Q: What does SCAN give for BiGaMg10 in C2 (remark: doubtful: the k-mesh, or the interpolation on it, may be too coarse)?
A: The DOS within ~0.4 eV of EF is 0.406 states/eV per atom.

Task: estimate the PBE+D3(BJ) result for ReTi3S8 in P-6m2 (on the lattice of Mo3ReS8) (remark: doubtful).
Answer: DOS within ~0.4 eV of EF 0.421 states/eV per atom and spin polarization near the Fermi level 7.02 %

Q: What does LDA give for WTiCrN3 in P-3m1?
A: The DOS within ~0.4 eV of EF is 0.596 states/eV per atom, the spin polarization near the Fermi level is 20.11 % and the highest spin moment of any atom is 1.587 μB.

Q: What does rev-vdW-DF2 give for hP12-WB2 in P6_3/mmc?
A: The DOS within ~0.4 eV of EF is 0.274 states/eV per atom.

Task: estimate the PBE result for TiTa8AlC6 in P-6m2 (-3% uniaxial strain along [11-20]) (remark: doubtful: the cells may differ in a second way, such as a distortion that only some of them made, so their differences needn't come from the stated change).
Answer: DOS within ~0.4 eV of EF 0.425 states/eV per atom, spin polarization near the Fermi level 4.42 %, highest spin moment of any atom 0.356 μB and strain energy 13.09 meV/atom

Task: estimate the PBE result for Fe11Ni in P-6m2 (on the lattice of Ru11Ni).
Answer: DOS within ~0.4 eV of EF 1.488 states/eV per atom, spin polarization near the Fermi level -76.56 % and highest spin moment of any atom 2.752 μB

Q: What does LDA give for VTaN2 in P-6 (+1.5% uniaxial strain along [1-100])?
A: The DOS within ~0.4 eV of EF is 0.250 states/eV per atom.

Q: What does WC give for Pb7Pt4Sb in R3?
A: The DOS within ~0.4 eV of EF is 0.499 states/eV per atom.

Q: What does r2SCAN give for Co2Ge in Pnma?
A: The DOS within ~0.4 eV of EF is 0.735 states/eV per atom, the spin polarization near the Fermi level is -44.40 % and the highest spin moment of any atom is 1.198 μB.

Task: estimate the LAK result for Nb2ZrHf3N6 in P3m1 (+2.4% biaxial strain in the (0001) plane, other dimensions held).
Answer: DOS within ~0.4 eV of EF 0.381 states/eV per atom

Q: What does SCAN give for Al7Ru2Nb3 in Fmmm (-1.5% biaxial strain in the (100) plane)?
A: The DOS within ~0.4 eV of EF is 0.646 states/eV per atom.

Task: estimate the PBE result for TiZnMnO4 in Imma (-1.5% uniaxial strain along [001]).
Answer: DOS within ~0.4 eV of EF 0.332 states/eV per atom, spin polarization near the Fermi level 48.37 %, highest spin moment of any atom 3.840 μB, strain energy 1.092 meV/atom and stress along the uniaxial loading direction (positive for tension) -1.788 GPa

Task: estimate the revTPSS result for ordered Ta0.5Nb0.5W in C2/m (C2/m order with 44% unlike pairs).
Answer: DOS within ~0.4 eV of EF 0.713 states/eV per atom

Task: estimate the PBEsol result for YScN2 in C2/m (on the lattice of ScInN2).
Answer: DOS within ~0.4 eV of EF 0.048 states/eV per atom

Q: What does AM05 give for Al2Mo3Ti3C4 in P-3m1 (remark: doubtful: the average over energy may be far from the value at the Fermi level itself, and can even change the other way)?
A: The DOS within ~0.4 eV of EF is 0.450 states/eV per atom.

Task: estimate the PBE+D3(BJ) result for ReMo3S8 in Imm2 (+1.5% uniaxial strain along [100], other dimensions held).
Answer: DOS within ~0.4 eV of EF 0.257 states/eV per atom, strain energy 1.962 meV/atom and stress along the uniaxial loading direction (positive for tension) 2.524 GPa

Q: What does PBEsol give for Al3In3N2As4 in P3m1 (at 1 GPa)?
A: The DOS within ~0.4 eV of EF is 0.117 states/eV per atom.

Task: estimate the PBE result for ReMoS2Te2 in Imm2.
Answer: DOS within ~0.4 eV of EF 0.384 states/eV per atom

Q: What does PBE give for L12 NiPt3 (+1% biaxial strain in the (001) plane, other dimensions held)?
A: The DOS within ~0.4 eV of EF is 1.489 states/eV per atom, the highest spin moment of any atom is 0.893 μB, the strain energy is 4.556 meV/atom and the mean in-plane stress (negative in compression) is 4.760 GPa.

Q: What does PBE give for Nb2TaMoP4 in P-6m2?
A: The DOS within ~0.4 eV of EF is 0.343 states/eV per atom.

Task: estimate the PBE result for Si8GeCSn6 in Cm (+0.8% uniaxial strain along [001]).
Answer: DOS within ~0.4 eV of EF 0.211 states/eV per atom, strain energy 0.250 meV/atom and stress along the uniaxial loading direction (positive for tension) 0.434 GPa

Q: What does PBE give for wolframite-type WFeO4 (spins ferromagnetic)?
A: The DOS within ~0.4 eV of EF is 0.454 states/eV per atom, the spin polarization near the Fermi level is -99.86 % and the highest spin moment of any atom is 3.572 μB.
In the lab, WFeO4 (P2/c) shows an ordered moment of 4.75 μB (for Fe, at 30 K, by neutron diffraction, on a powder).

Q: What does LDA give for CoPt4Pd3Si8 in Pm?
A: The DOS within ~0.4 eV of EF is 0.259 states/eV per atom.

Task: estimate the PBE result for Ti2SSeTe2 in P3m1.
Answer: DOS within ~0.4 eV of EF 0.448 states/eV per atom